crystal  space group  case  measured  method  remark  result
MgZnSe2  Cm  -  -  PET-OMat-S (machine-learned potential)  -  bulk modulus 50 GPa
Al5P3Se3  Pmm2, no. 25  -  -  LDA  doubtful  electron effective mass 0.37 electron masses
ordered PdAl0.75Ga0.25  Im-3m, no. 229  -  -  LDA  -  density of states within about 0.4 eV of the Fermi level 0.318 states/eV per atom
HfGe3S2Se6  Pm  -  -  HSE06+D3(BJ)  -  formation energy -0.5 eV per atom
InS (indium monosulfide)  Pnnm, no. 58  biaxially strained by +1% in the (001) plane  InS (Pnnm): a = 4.443, b = 10.642, c = 3.94 Å (diffraction, on the paper's own axes); unstrained InS (Pnnm): density = 5.18 g/cm³  r2SCAN  -  lattice constant a 4.743 Å; lattice constant b 10.78 Å; lattice constant c 3.952 Å; density 4.829 g/cm³; mean distance to the nearest neighbour 2.537 Å; shortest distance from S to its first shell of neighbours 2.537 Å
Mg2SnK2Te4  C2/m, no. 12  -  -  r2SCAN  -  volume 35 Å³ per atom
Co2RuV  P4/mmm, no. 123  -  -  HSE06  -  volume 11 Å³ per atom
ordered BeS0.2Se0.8  R3m, no. 160  -  -  r2SCAN-L  -  volume 17 Å³ per atom
BeZn3Se4  R3m  -  -  HSE06  -  calculated band gap 2.8 eV
Cu3PSe4 (copper selenophosphate)  I-42m, no. 121  -  -  SevenNet-0 (machine-learned potential)  -  lowest optical phonon at the zone centre (negative if imaginary) 46.71 cm⁻¹
LiAgGa2S4  I-42m  -1.2% biaxial strain in the (001) plane  -  HSE06  -  lattice constant a 5.219 Å; lattice constant c 12.04 Å; density 3.873 g/cm³; mean distance to the nearest neighbour 2.338 Å; shortest distance from Ag to its first shell of neighbours 2.536 Å; longest distance from Ag to its first shell of neighbours 2.536 Å
Ag2HgGeSe4  I-4  -  -  optB88-vdW  -  volume 27 Å³ per atom
ordered P2Se0.25S0.75  Cm, no. 8  -  -  HSE06+D3(BJ)  doubtful: it includes the strain energy of another functional's geometry  energy of mixing from P2Se and P2S in the P21/m structure 0.307 meV/atom
In2CuAgSeSTe2  P1, no. 1  -  -  r2SCAN  -  volume 28 Å³ per atom
Cd4Mg2SeSTe4  Cm, no. 8  -  -  revTPSS  doubtful: it includes the strain energy of another functional's geometry  energy of mixing from MgCd2STe2 and MgCd2SeTe2 in the P3m1 structure -0.760 meV/atom
CdSiPAs  I212121  -  -  PBEsol  -  lowest optical phonon at the zone centre (negative if imaginary) 52.52 cm⁻¹
PdMoNb  P4/nmm, no. 129  biaxially strained by -2% in the (001) plane  -  TM  -  volume 16 Å³ per atom
CuAuLaCa  F-43m, no. 216  -  -  r2SCAN-L  -  formation energy -0.5 eV per atom
HgCu2Br3I  P1, no. 1  -  -  GFN1-xTB (tight binding)  -  bulk modulus 18 GPa
AlGaIn2As4  Amm2, no. 38  keeping the In2GaAlSb4 lattice  -  PBEsol  -  calculated band gap 0.0 eV
Pd6NbMg  P4/mmm, no. 123  -  -  PBEsol  -  bulk modulus 181 GPa
PtSr2O4  Cmmm, no. 65  -  -  rMS-RPBEl  -  hole mass (harmonic mean over directions) 1.579 m_e
ZnSe  P3m1  +3% biaxial strain in the (0001) plane  -  Stillinger-Weber (force field)  -  energy relative to the unstrained cell 15.33 meV/atom; mean in-plane stress, positive in tension 3.685 GPa
AlSbO4 (aluminum antimonate)  P21/c, no. 14  keeping the ScSbO4 lattice  unstrained AlSbO4 (P42/mnm): static permittivity = 6.3 (ceramic, at 4 GHz)  PBEsol  doubtful  static dielectric constant 21